At the MS1 level, Sr₂La₂Ag₂SeS₅ (space group Cm, no. 8) (remark: doubtful: it includes the strain energy of another functional's geometry) shows an enthalpy of formation of -1.70 eV per atom. According to MS2, vacancy-ordered double perovskite Rb₂SnCl₆ (space group Fm3̄m, no. 225) has a calculated smallest valence-to-conduction band gap at the same k-point of 3.104 eV. In the lab, it shows an optical gap of 4.42 eV (powder, diffuse reflectance). According to PBEsol, K₂TaNbO₆ (space group Imm2, no. 44) has an atomic volume of 12.7 Å³ per atom. According to PET-OMat-S (machine-learned potential), CdHgZn₂S₄ (space group I4̄2m, no. 121) has an enthalpy of formation of -0.58 eV per atom. According to LDA, Al₄BAs₅ (space group R3m, no. 160) has an enthalpy of formation of -0.27 eV per atom. According to LDA, FeAlGe (space group P4/nmm, no. 129) (remark: without LO-TO splitting) has a highest Γ-point phonon frequency of 366 cm⁻¹. At the r2SCAN level, KHI₂ (space group R3̄m, no. 166) (remark: doubtful: two programs disagree under PBEsol; without LO-TO splitting) shows a highest Γ-point phonon frequency of 728 cm⁻¹. At the SevenNet-l3i5 (machine-learned potential) level, Rb₅CuO₂Te (space group P4/mmm, no. 123) shows a lowest q = 0 optical phonon frequency ν_opt (minus sign if imaginary) of 35.29 cm⁻¹.